[HSE06] orthorhombic ScVO₃ in Pnma, #62, -0.5% uniaxial strain along [010]: lattice parameter a = 5.441 Å, b = 7.404 Å, c-axis lattice parameter = 5.055 Å, theoretical density = 4.693 g/cm3, mean nearest-neighbour (NN) spacing = 1.981 Å, min. O–1NN distance = 1.942 Å; vs experiment: ScVO3 (Pnma): a = 5.401, b = 7.501, c = 5.071 Å (295 K, on the paper's own axes)
[TASK] monoclinic BeCuGaSe₃ in Cc, #9, +1% biaxial strain in the (001) plane, other dimensions held: calculated lowest direct bandgap = 1.699 eV
[r2SCAN] trigonal NbMo₃SSe₇ in P3m1, #156, +1.6% biaxial strain in the (0001) plane: calculated energy band gap = 0.00 eV
[PBEsol] Rb2InBiCl6 in Fm-3m: formation energy = -1.39 eV per atom
[HSEsol] Nb2VPt in P42/mmc, spins alternating (100) planes (remark: doubtful): energy relative to the ferromagnetically initialized configuration = 16.19 meV per V atom
[HSE06] trigonal PdCu₃Au₃In₅ in P3m1, #156: formation energy = -0.12 eV per atom
[HSE06] trigonal InGaP₂ in P3m1, #156: calculated lowest direct bandgap = 1.465 eV; vs experiment: Ga0.5In0.5P (alloy, F-43m): band gap 1.98 eV
[HSE06] Zr6RuGa2 in P-62m: lowest optical-branch frequency at the BZ center (negative for an imaginary mode) = 100.6 1/cm